Computed values

Cs2InCrI6 (space group Fm-3m) by r2SCAN, averaged at 300 K -> average hole effective mass 0.31 m0
Li3Tl (space group Fm-3m, no. 225) by r²SCAN -> average volume per atom 18 Å3/atom [experimental value: volume = 18.55 Å³/atom (diffraction)]
K4LiBi2 (space group R-3m, no. 166) by GGA-PBE -> average volume per atom 41 Å3/atom
Y2GeI2 (space group P-3m1) by r2SCAN+rVV10 -> net spin moment 0.0 μ_B/atom